First-principles data

ScMnNi₂ (P4/mmm, #123) by optPBE-vdW -> total magnetic moment per atom 0.97 μ_B/atom
NiAu (P4/nmm, #129), at 8 GPa by WC -> total magnetic moment per atom 0.23 μ_B/atom
Co₂B (I4/mcm, #140) by r²SCAN -> total magnetic moment per atom 0.88 μ_B/atom; vs experimental value: saturation moment per atom 0.5222 μB (single crystal, easy-axis spontaneous magnetization from Arrott-Belov plots)
CdMoF₆ (R-3, #148), keeping the ZnMoF₆ lattice by HSE06 -> total magnetic moment per atom 0.25 μ_B/atom
Li2CrO2 (P-3m1) by PBEsol+U (remark: not the ground state) -> total magnetic moment per atom 0.60 μ_B/atom
Mn₂NiPt₉ (P-3m1, #164) by PBEsol+SOC -> total magnetic moment per atom 0.76 μ_B/atom
MoPd6Al (P4/mmm) by LDA -> total magnetic moment per atom 0.00 μ_B/atom
MnPd₂Pb (Fm-3m, #225) by HSE06 -> total magnetic moment per atom 1.17 μ_B/atom
La₂GdAl₃Te₆ (P1, #1) by r²SCAN -> total magnetic moment per atom 0.58 μ_B/atom
Ba₂RuInO₆ (Fm-3m, #225), biaxial ε_∥ = +0.5%, (111) plane by PBEsol (remark: not the ground state) -> total magnetic moment per atom 0.30 μ_B/atom
RuCu₂Ag (F-43m, #216) by HSEsol -> total magnetic moment per atom 0.53 μ_B/atom
V₂Fe (Cmcm, #63), keeping the Ti₂Fe lattice by optB88-vdW -> total magnetic moment per atom 0.13 μ_B/atom
Cd₂MnI₅Cl (Cm, #8), +1.5% axial strain in the [100] direction by LDA -> total magnetic moment per atom 0.56 μ_B/atom
La₂TiInO₆ (R-3, #148) by WC+U -> total magnetic moment per atom 0.10 μ_B/atom
SrMgMnPt2 (I-4m2) by r²SCAN (remark: not the ground state) -> total magnetic moment per atom 0.90 μ_B/atom
Au₂MnZrSe₄ (Fmm2, #42) by PBEsol -> total magnetic moment per atom 0.00 μ_B/atom
D03-ordered Fe₃Al by PBEsol -> total magnetic moment per atom 1.43 μ_B/atom; vs experimental value: saturation moment per atom 1.3 μB
MoSTe (C2/m, #12), keeping the HfSTe lattice by HSE06 -> total magnetic moment per atom 0.68 μ_B/atom
CrSn₄ (Im-3m, #229) by PBEsol -> total magnetic moment per atom 0.51 μ_B/atom
IrRuPt₂O₈ (Immm, #71) by r²SCAN (remark: doubtful: the cells may be in different spin or electronic states, so their differences needn't come from the stated change) -> total magnetic moment per atom 0.23 μ_B/atom
DyNi2O6 (P-31m) by PBEsol+U -> total magnetic moment per atom 0.67 μ_B/atom
CaEuSn₄ (P2/m, #10) by PBEsol+SOC -> total magnetic moment per atom 1.15 μ_B/atom
Li3CeBi2 (P-3m1) by HISS -> total magnetic moment per atom 0.17 μ_B/atom
Co₂Ni₄Pt₃ (C2/m, #12) by r2SCAN+rVV10 -> total magnetic moment per atom 0.86 μ_B/atom